{"formula": "ScMnGe", "sg": "P4/nmm, #129", "xc": "PBEsol", "volume [Å³/atom]": 16}
{"formula": "spinel MgNi2O4", "xc": "PBEsol", "volume [Å³/atom]": 10}
{"formula": "Pt2Pd3Ni3", "sg": "Pmmm", "xc": "PBEsol", "volume [Å³/atom]": 13}
{"formula": "TiS", "sg": "P-6m2, #187", "case": "at p = 16 GPa", "xc": "PET-OMAD-S (machine-learned potential)", "volume [Å³/atom]": 13, "experimental value": "TiS (R-3m) at ambient pressure: volume 14.86 Å³/atom (diffraction)"}
{"formula": "La2Pd3Au4", "sg": "Fmmm", "case": "-1% biaxial strain in the (100) plane", "xc": "r²SCAN", "volume [Å³/atom]": 20}
{"formula": "Pb2OF2", "sg": "P42/nmc", "xc": "r²SCAN", "volume [Å³/atom]": 19, "experimental value": "volume 19.02 Å³/atom (diffraction)"}
{"formula": "Ba2SrLu4O9", "sg": "R32, #155", "case": "at p = 15 GPa", "xc": "PBEsol", "volume [Å³/atom]": 14}
{"formula": "HfTa3W4", "sg": "P4/mmm, #123", "xc": "PBEsol", "volume [Å³/atom]": 17}
{"formula": "LiTiRhPb", "sg": "F-43m, #216", "xc": "revTPSS", "volume [Å³/atom]": 16}
{"formula": "CoNi2Ag3Al6", "sg": "Pm", "xc": "r²SCAN", "volume [Å³/atom]": 14}
{"formula": "wurtzite-stannite Cu2CdSiS4", "case": "(010) biaxial strain, ε = +1.5%", "xc": "SevenNet-l3i5 (machine-learned potential)", "volume [Å³/atom]": 20, "experimental value": "unstrained Cu2CdSiS4 (Pmn21): volume 19.24 Å³/atom (diffraction)"}
{"formula": "PbZrO3", "sg": "P21/m, #11", "xc": "r²SCAN", "volume [Å³/atom]": 14, "experimental value": "PbZrO3 (Pbam): volume 14.25 Å³/atom (300 K, diffraction)"}
{"formula": "Li2Bi2O2SSe", "sg": "P4mm", "xc": "HSE06+D3", "volume [Å³/atom]": 17}
{"formula": "UMn2", "sg": "Imma, #74", "xc": "r²SCAN", "volume [Å³/atom]": 14, "experimental value": "volume 15.13 Å³/atom (diffraction)"}
{"formula": "TaRuCu4", "sg": "F-43m, #216", "xc": "PBEsol", "volume [Å³/atom]": 12}
{"formula": "V6WFe", "sg": "Amm2", "case": "+1% biaxial strain in the (001) plane", "xc": "HISS", "volume [Å³/atom]": 13}